{"formula": "tetragonal Ag₃Cu", "sg": "P4/mmm", "xc": "HSE", "theoretical VBM–CBM gap [eV]": 0.00}
{"formula": "orthorhombic CaAuIn", "sg": "Pnma", "xc": "HSE", "theoretical VBM–CBM gap [eV]": 0.00}
{"formula": "Sn4S4Te3Se", "sg": "Pm", "xc": "HSE06+D3(BJ)", "theoretical VBM–CBM gap [eV]": 0.00}
{"formula": "tetragonal LaRuGe₃", "sg": "I4mm", "case": "(100) facet, 4.4 Å slab", "xc": "r2SCAN+SOC", "theoretical VBM–CBM gap [eV]": 0.00}
{"formula": "orthorhombic Hf₂Fe₂IrRhAlIn", "sg": "I2₁2₁2₁", "xc": "HSE", "remark": "doubtful", "theoretical VBM–CBM gap [eV]": 0.79}
{"formula": "rhombohedral Ti₂InN", "sg": "R-3m", "case": "(11-20) facet, 6.1 Å slab", "xc": "HSE", "theoretical VBM–CBM gap [eV]": 0.00, "measured": "bulk Ti2InN (Cr2AlC type, P63/mmc): band gap = 0 eV (a metal, no gap)"}
{"formula": "cubic GdCu₂In", "sg": "Fm-3m", "xc": "HSE", "theoretical VBM–CBM gap [eV]": 0.00}
{"formula": "Y3AsS2", "sg": "Immm", "case": "(100) surface, 7.9 Å film", "xc": "HSEsol", "theoretical VBM–CBM gap [eV]": 0.00}
{"formula": "hexagonal Ta₃AsP₂", "sg": "P-6m2", "case": "(11-20) facet, 8.3 Å slab", "xc": "HSE", "theoretical VBM–CBM gap [eV]": 0.00}
{"formula": "tetragonal Rb₄OBr₂", "sg": "I4/mmm", "xc": "LDA", "theoretical VBM–CBM gap [eV]": 0.43}
{"formula": "orthorhombic BaCaCdAs₂", "sg": "Cmc2₁", "case": "(110) facet, 8.6 Å slab", "xc": "r2SCAN+D3(BJ)-ATM", "theoretical VBM–CBM gap [eV]": 1.10}
{"formula": "Hf2Nb3C2N3", "sg": "C2/m", "xc": "HSE", "theoretical VBM–CBM gap [eV]": 0.00}
{"formula": "Sr2Bi3", "sg": "Pnna", "case": "(001) surface, 9.9 Å film", "xc": "HSE", "theoretical VBM–CBM gap [eV]": 0.00}
{"formula": "orthorhombic InGa₄PAs₄", "sg": "Imm2", "xc": "HSE", "theoretical VBM–CBM gap [eV]": 1.29}
{"formula": "hexagonal LiBeAs", "sg": "P6₃mc", "case": "(11-20) facet, 3.8 Å slab", "xc": "PBEsol+D3(BJ)", "theoretical VBM–CBM gap [eV]": 1.25}
{"formula": "CaMgPt₂Al", "case": "(100)-cut slab, about 10 Å thick, with gallium in place of the outermost aluminum", "xc": "HSE", "theoretical VBM–CBM gap [eV]": 0.00}
{"formula": "ScAuZnAl", "case": "(110)-cut slab, about 9 Å thick, with lithium in place of the outermost zinc", "xc": "HISS+SOC", "theoretical VBM–CBM gap [eV]": 0.00}
{"formula": "orthorhombic Au₆Sn₂BiSb₃", "sg": "Amm2", "xc": "HSE", "theoretical VBM–CBM gap [eV]": 0.00}
{"formula": "orthorhombic Sr₂FeCoN₄", "sg": "Cmc2₁", "xc": "optPBE-vdW", "theoretical VBM–CBM gap [eV]": 0.00}
{"formula": "fcc silver", "case": "(311) facet, 15.9 Å slab", "xc": "HISS", "theoretical VBM–CBM gap [eV]": 0.00, "measured": "bulk Ag (Fm-3m): band gap = 0 eV (a metal, no gap)"}
{"formula": "monoclinic CoAlCl₆", "sg": "C2", "case": "nanosheet, 3 monolayers", "xc": "HSE", "theoretical VBM–CBM gap [eV]": 3.53}
{"formula": "tetragonal Cs₂NiBr₅", "sg": "I4mm", "case": "(100) facet, 7.5 Å slab", "xc": "HISS", "theoretical VBM–CBM gap [eV]": 1.34}
{"formula": "rhombohedral LuScO₂", "sg": "R-3m", "case": "(11-20) facet, 8.6 Å slab", "xc": "r²SCAN", "theoretical VBM–CBM gap [eV]": 0.00}
{"formula": "trigonal Ga₂PSb", "sg": "P3m1", "xc": "HSE", "theoretical VBM–CBM gap [eV]": 0.00}